r2SCAN predicts that Ti4WGa3 [#123] has a DOS near E_F (about ±0.2 eV) of 0.573 states/eV per atom.
r2SCAN predicts that HfNb2Mo [P4/mmm] (+3% shear strain between [001] and [100]) has a DOS near E_F (about ±0.2 eV) of 1.150 states/eV per atom, an avg. Fermi velocity v_F of 4.316 10⁵ m/s, a total energy per atom referenced to zero strain of 0.939 meV atom⁻¹ and a shear stress of 0.771 GPa.
PBEsol predicts that Nb7Au [#123] has a DOS near E_F (about ±0.2 eV) of 0.885 states/eV per atom, a Hill-averaged shear modulus G_H of 47.93 GPa, an E_VRH of 132.6 GPa, a c11 of 262.6 GPa, a c12 of 153.7 GPa and a c13 of 148.9 GPa.
HSE06 predicts that W5NbAl2 [#115] has a DOS near E_F (about ±0.2 eV) of 0.229 states/eV per atom.
r2SCAN+D3(BJ)-ATM predicts that TiAu4 [#87] (remark: doubtful: the average over energy may be far from the value at the Fermi level itself, and can even change the other way) has a DOS near E_F (about ±0.2 eV) of 0.648 states/eV per atom.
PBEsol predicts that zeta-Ti4N3 has a DOS near E_F (about ±0.2 eV) of 0.582 states/eV per atom.
HSE06 predicts that SrAlO3 [#221] (under +4.5% shear between [110] and [001]) has a DOS near E_F (about ±0.2 eV) of 0.485 states/eV per atom, a total energy per atom referenced to zero strain of 5.721 meV atom⁻¹ and a shear stress of 3.827 GPa.
HSE06+D3(BJ) predicts that NbS2 [#166] (at 1 GPa) has a DOS near E_F (about ±0.2 eV) of 0.446 states/eV per atom and an avg. Fermi velocity v_F of 5.769 10⁵ m/s.
r2SCAN+rVV10 predicts that D022-Mn3Ga [I4/mmm] (-2% uniaxial strain along [001]) has a DOS near E_F (about ±0.2 eV) of 0.522 states/eV per atom, an avg. Fermi velocity v_F of 3.338 10⁵ m/s, a spin polarisation of the electronic states near the Fermi level of -67.01 %, a largest on-site spin moment of 3.680 μB, a total energy per atom referenced to zero strain of 2.099 meV atom⁻¹ and a uniaxial stress (tension positive) of -2.492 GPa. As measured, unstrained Mn3Ga (I4/mmm) has an ordered moment of 3 μB (powder, for Mn, neutron diffraction).
vdW-DF-C09 gives Ba2ZnIn3 [#8] a DOS near E_F (about ±0.2 eV) of 0.511 states/eV per atom.
r2SCAN gives ZrTiSi2 [Pmc21] a DOS near E_F (about ±0.2 eV) of 0.279 states/eV per atom and an energy relative to the Pmn21 phase of 22.44 meV atom⁻¹.
r2SCAN+SOC gives TaCoAl5 [#123] a DOS near E_F (about ±0.2 eV) of 0.440 states/eV per atom.
PBEsol gives ScZrIn6 [#123] a DOS near E_F (about ±0.2 eV) of 0.390 states/eV per atom.
PBEsol predicts that LaPt2Ga [#166] has a DOS near E_F (about ±0.2 eV) of 0.498 states/eV per atom, an avg. Fermi velocity v_F of 5.772 10⁵ m/s, a Hill-averaged shear modulus G_H of 36.53 GPa, an E_VRH of 98.89 GPa, a c11 of 188.2 GPa and a c12 of 95.14 GPa.
LDA predicts that La2Ru2Zn [#71] has a DOS near E_F (about ±0.2 eV) of 0.625 states/eV per atom.
AM05 gives AgZnGe [#216] a DOS near E_F (about ±0.2 eV) of 0.330 states/eV per atom and an avg. Fermi velocity v_F of 10.83 10⁵ m/s.
AM05 predicts that VRuCoSi3 [#160] (under biaxial strain of +2% in the (0001) plane) has a DOS near E_F (about ±0.2 eV) of 0.879 states/eV per atom.
HSE06 predicts that MoRu7 [#42] has a DOS near E_F (about ±0.2 eV) of 0.620 states/eV per atom.
HSE06 predicts that gray antimony (Sb) (under biaxial strain of +1% in the (11-20) plane) (remark: doubtful: the k-mesh, or the interpolation on it, may be too coarse) has a DOS near E_F (about ±0.2 eV) of 0.047 states/eV per atom.
r2SCAN+SOC gives Sr3Ga2SnSi [#44] a DOS near E_F (about ±0.2 eV) of 0.276 states/eV per atom.
PBEsol gives GeSi6C [#156] (under biaxial strain of +1.5% in the (0001) plane, other dimensions fixed) a DOS near E_F (about ±0.2 eV) of 0.105 states/eV per atom, a total energy per atom referenced to zero strain of 5.474 meV atom⁻¹ and a mean biaxial stress (tension positive) of 3.190 GPa.
r2SCAN predicts that ScCo2Sn [#225] (under biaxial strain of +1.5% in the (001) plane) has a DOS near E_F (about ±0.2 eV) of 0.515 states/eV per atom, an avg. Fermi velocity v_F of 3.735 10⁵ m/s, a spin polarisation of the electronic states near the Fermi level of 4.24 %, a largest on-site spin moment of 0.928 μB, a total energy per atom referenced to zero strain of 5.124 meV atom⁻¹ and a mean biaxial stress (tension positive) of 3.574 GPa. In the lab, unstrained ScCo2Sn (Fm-3m) shows an ordered moment of 0.55 μB (for Co, magnetization at 5 K).
rSCAN predicts that HfReB2 [#38] has a DOS near E_F (about ±0.2 eV) of 0.404 states/eV per atom and an avg. Fermi velocity v_F of 4.630 10⁵ m/s.
PBEsol gives V3AgCu [#107] a DOS near E_F (about ±0.2 eV) of 0.829 states/eV per atom, a Hill-averaged shear modulus G_H of 61.77 GPa, an E_VRH of 165.8 GPa, a c11 of 252.8 GPa, a c12 of 145.2 GPa and a c13 of 140.1 GPa.